Computed values

When Li₃AgS₂ [Ibam] is calculated with Boltzmann equation in r²SCAN, the r2SCAN BTE coherent share of κ_lat at room temperature is 9.95 %, the ratio of maximum to minimum directional lattice thermal conductivity at room temperature from the Boltzmann transport equation with the r2SCAN functional is 1.64, the κ_lat along the lowest-conductivity axis (T = 300 K, BTE, r²SCAN) is 2.16 W/m-K, the mean relative phonon linewidth at room temperature (BTE, r2SCAN) is 3.23 % and the r²SCAN-calculated mean κph at room temperature is 2.7 W/m-K.
When the (131) face of LaNi₃In₆ [Pmmn] (spin-unpolarized) is calculated with r2SCAN, the electron work function is 4.01 eV.
When Heusler Ni₂HfAl [Fm3̄m] is calculated with r2SCAN, the bulk elastic modulus is 174 GPa.
When BiScS₃ [R3c] is calculated with AMSET without the carriers' screening of phonons (r²SCAN's bands fitted to HSE06's, with spin-orbit coupling), the Fröhlich scattering fraction for electrons in the impurity-free crystal at room temperature is 89 %, the AMSET peak σS² along the most favourable axis divided by σS² along the least favourable axis at equal n-type doping and 300 K is 2.0, the AMSET power factor at room temperature and optimal electron doping along the most favourable axis is 4.0 μW/(cm K²), the AMSET n-type conductivity at room temperature for n = 10¹⁹ cm⁻³ is 21 S/cm and the electron mobility at n = 10¹⁹ cm⁻³ and 300 K (AMSET) is 13 cm²/Vs.
We ran r²SCAN+U with independent particles and r²SCAN+U's gap, where absorption reaches 1 per μm on ferberite (iron(II) tungstate) [P2/c] (remark: by direct transitions alone, 0.27 eV above the indirect gap) and found that its photon energy at α = 1 × 10⁴ cm⁻¹ is 2.09 eV.
We ran HSE06 on yttrium oxyselenide [P3̄m1] and found that its κph(300 K) along a from HSE06 Boltzmann transport calculations is 14.75 W/m-K, its b-axis lattice thermal conductivity at room temperature (HSE06, phonon BTE) is 14.75 W/m-K, its lattice thermal cond. κ_latt ∥ c (T = 300 K, HSE06, Boltzmann eq.) is 12.86 W/m-K, its phonon mean free path at which the normalized cumulative κL reaches 0.5 (BTE with HSE06, T = 300 K) is 36.8 nm, its κL,avg (300 K, isotopically pure, BTE, HSE06) is 14.71 W/m-K and its four-phonon scattering fraction for heat-carrying phonons at room temperature (BTE, HSE06) is 5.1 %.
We ran r2SCAN on Al₂Si₂O₇ [P2₁/c] and found that its shear modulus is 88 GPa and its modulus of elasticity in tension is 221 GPa.
We ran r2SCAN on Sc₃SiSe₂ [C2/c] and found that its density is 4.33 g/cm3, its signed distance to the hull of all other phases (positive above) is -4 meV per atom, its energy of cohesion is 5.18 eV atom⁻¹ and its density of states at the Fermi energy is 0.32 per eV per atom.
When Cs2CoSiO4 [Cmc21] is calculated with r²SCAN+U, with HSE06's ε∞, the largest squared coupling factor of the longitudinal thickness mode is 0.0 %, the maximum piezoelectric energy-harvesting FOM (e31,f)²/(ε_0ε_r) is 0.1 GPa and the highest piezoelectric coupling k² for thickness-shear vibration is 0.2 %.
We ran r2SCAN on ScAlSi [P-62m] and found that its net magnetic moment μ is 0.00 μB per atom.
When RhSb2 [P21/c] is calculated with optB86b-vdW, the cell volume per atom is 22.2 Å³ per atom. In the lab, it shows a volume of 21.58 Å³/atom (diffraction).
When Mg₂SnGeP₄ [I4̄] is calculated with evGW0 from r²SCAN, the minimum direct band gap (evGW0) is 2.53 eV.
We ran r2SCAN on Na₃Cd₂Cl₇ [Cmc2₁] and found that its cell volume per atom is 24.0 Å³ per atom.
We ran r²SCAN+rVV10 on Li₈Pb₃ [R3̄m] and found that its shear modulus is 23 GPa and its modulus of elasticity in tension is 54 GPa.
We ran HSE06 on SiTeS [Pbam] and found that its cell volume per atom is 38.4 Å³ per atom.
When K2BaBi3O9 [P-3m1] is calculated with r²SCAN+rVV10, the net magnetic moment μ is 0.00 μB per atom.
We ran HSE06 on defect chalcopyrite cadmium gallium telluride [I4̄] and found that its calculated E_gap is 1.95 eV.
We ran B3LYP on cubic perovskite BZO and found that its calculated minimum direct energy gap is 5.30 eV, its bandgap calculated with spin–orbit coupling (SOC) is 4.99 eV, its density is 6.06 g/cm3 and its signed distance to the hull of all other phases (positive above) is -46 meV per atom. In experiments on it, the smallest direct gap is 5.3 eV (cubic perovskite, Gamma-Gamma), the band gap is 5.3 eV (cubic perovskite) and the density is 6.26 g/cm³ (cubic, theoretical (X-ray) density).
We ran r²SCAN+rVV10 on half-Heusler ScAuSn [F4̄3m] and found that its cell volume per atom is 22.2 Å³ per atom. In the lab, ScAuSn (F-43m) shows a volume of 22.04 Å³/atom (diffraction).
When the (321) face of BaZn [Pm3̄m] is calculated with r2SCAN, the surface energy σ is 0.44 J m-2.
When PrGa₄ [Imma] is calculated with r2SCAN (remark: 4f moments left out), the net magnetic moment μ is 0.00 μB per atom.
We ran r²SCAN+U on MgNi₉O₁₀ [P1̄] and found that its shear modulus is 111 GPa and its modulus of elasticity in tension is 282 GPa.
We ran DD-r²SCANH on LiSmSe₂ [R3̄m] (remark: 4f levels left out) and found that its DD-r2SCANH minimum direct gap minus fundamental gap is 1.11 eV.
We ran r2SCAN on orthorhombic antimony sulfide and found that its ε_elec from r2SCAN is 11.17. In the lab, Sb2S3 (Pnma) shows an electronic permittivity of 9.5 (along c, 320 K, infrared reflectance).
When CrPd₄ [I4/m] is calculated with r2SCAN, the calculated E_gap is 0.00 eV.
When Ti₃MoNi [Cmcm] is calculated with r2SCAN, the bulk elastic modulus is 159 GPa.
We ran r2SCAN on Tb₂Fe₁₂P₇ [Pm] and found that its bulk elastic modulus is 124 GPa.
When Ba₂Ni(OH)₆ [P2₁/c] is calculated with derived from displacements and Berry phases for the dielectric response (r²SCAN+U), the lowest IR-active phonon frequency is 85 cm^-1.
When Pt₄Cu₃Ga [Pmmm] is calculated with r2SCAN, the formation energy is -0.35 eV atom⁻¹.
We ran MPB, on r²SCAN+rVV10 with the gap of HSE06 on Cd₂GeS₄ [I4̄2m] and found that its minimum center-to-center spacing of two waveguides at a wavelength of 1550 nm is 1866 nm.
When BaSe₂S [P2₁] (temperature: 600, bands: hse06, carriers: electrons, doping: 19) is calculated with AMSET without the carriers' screening of phonons (r²SCAN's bands fitted to HSE06's, with spin-orbit coupling), the Seebeck coefficient calculated with AMSET at 600 K and an electron concentration of 10¹⁹ cm⁻³ is -397 μV K⁻¹, the maximum n-type power factor at 600 K (AMSET) is 5.6 μW/(cm K²), the AMSET power factor at 600 K and optimal electron doping along the most favourable axis is 8.6 μW/(cm K²), the AMSET peak σS² along the most favourable axis divided by σS² along the least favourable axis at equal n-type doping and 600 K is 1.8 and the peak dimensionless figure of merit for electron carriers at 600 K with an assumed phonon thermal conductivity κph is 0.24.
When Ag2CdSiSe3S [Pc] is calculated with r2SCAN, the cell volume per atom is 24.9 Å³ per atom.